Simulation summary

According to DFT-PBE, a freestanding sheet of Sn3S2Se4 (R3, no. 146) (1-layer-thick film) (remark: doubtful: it includes the strain energy of another functional's geometry) has an E_form of -0.35 eV atom⁻¹. At the PBE+D3(BJ)+SOC level, ordered SnS1.25Se0.75 (Pm, no. 6) (remark: doubtful: it includes the strain energy of another functional's geometry) shows an E_form of -0.47 eV atom⁻¹. At the PBE+D3(BJ) level, a sheet of BiTeCl (P63mc) (1 layer) shows an E_form of -0.54 eV atom⁻¹. According to DFT-PBEsol, Ni2AsBi (P-6m2, no. 187) has an E_form of -0.13 eV atom⁻¹. According to rev-vdW-DF2, a freestanding sheet of boron nitride (BN) (P-6m2, no. 187) (1-layer-thick film) has an E_form of -1.31 eV atom⁻¹. According to revTPSS, La2Zn6PbSi3 (P-6m2, no. 187) (remark: doubtful: it includes the strain energy of another functional's geometry) has an E_form of -0.14 eV atom⁻¹. At the revPBE level, TaVN2 (Cm, no. 8) (remark: doubtful: it includes the strain energy of another functional's geometry) shows an E_form of -1.11 eV atom⁻¹. At the DFT-PBE level, B2 ruthenium monosilicide shows an E_form of -0.63 eV atom⁻¹. Experiment gives RuSi (phase not stated) a formation enthalpy of -67 kJ/mol, or -0.347 eV/atom (298 K). At the DFT-PBE level, antiferroelectric orthorhombic lead hafnate (remark: doubtful: it includes the strain energy of another functional's geometry) shows an E_form of -2.59 eV atom⁻¹. At the DFT (LDA) level, EuGe2-type calcium disilicide (remark: doubtful: it includes the strain energy of another functional's geometry) shows an E_form of -0.40 eV atom⁻¹. Experiment gives CaSi2 (6-layer polytype, R-3m) a formation enthalpy of -113.4 kJ/mol (powder, 298 K, Knudsen effusion mass spectrometry and microbalance). At the DFT (LDA) level, HfZrO4 (P21/m) shows an E_form of -3.93 eV atom⁻¹. According to DFT-PBE, B20 cobalt monogermanide has an E_form of -0.20 eV atom⁻¹.